Calculated properties

Ag2TeI6 (No. 148) | HSE06+D3 | calculated smallest valence-to-conduction band gap at the same k-point 2.339 eV | G_VRH 5.24 GPa | E_VRH 13.56 GPa | C11 28.96 GPa | C12 13.39 GPa | C13 5.01 GPa
Zn2Cd5Se7 (No. 160), biaxially strained by +1.5% in the (0001) plane | r2SCAN | calculated smallest valence-to-conduction band gap at the same k-point 1.078 eV
vacancy-ordered double perovskite Rb2PtCl6 (Fm-3m), +1% biaxial strain in the (001) plane, other dimensions held | evGW0@r2SCAN | calculated smallest valence-to-conduction band gap at the same k-point 4.871 eV
PbSrTeO6 (No. 149), constrained to the SrSnTeO6 lattice | GW (G₀W₀@LDA) | calculated smallest valence-to-conduction band gap at the same k-point 4.155 eV
Ruddlesden-Popper ZrBa2O4, ε_[001] = +1%, uniaxial | HSEsol | calculated smallest valence-to-conduction band gap at the same k-point 4.776 eV | median optical excitation energy 9.948 eV
ZnPb4Se4Te (No. 8), constrained to the Pb4SnSe4Te lattice | HSE06 | calculated smallest valence-to-conduction band gap at the same k-point 1.238 eV
C2N2S2Se (No. 62) | DD-RSH-CAM | calculated smallest valence-to-conduction band gap at the same k-point 4.686 eV
K2TeI6 (No. 87) | LDA | calculated smallest valence-to-conduction band gap at the same k-point 1.813 eV
C6H6N4O2 (No. 2), at a pressure of 6 GPa | TASK | calculated smallest valence-to-conduction band gap at the same k-point 2.766 eV
HfS3 (No. 11) | N12 | calculated smallest valence-to-conduction band gap at the same k-point 1.202 eV; vs experiment: HfS3 (monoclinic ZrSe3-type, P21/m): smallest direct gap 2.3 eV (nanostructure, UV-vis-NIR absorption)
IrSiP (Pmn21), +1.5% biaxial strain in the (010) plane | HSEsol | calculated smallest valence-to-conduction band gap at the same k-point 1.263 eV
Pb7S6Te (No. 166) | BLYP | calculated smallest valence-to-conduction band gap at the same k-point 0.550 eV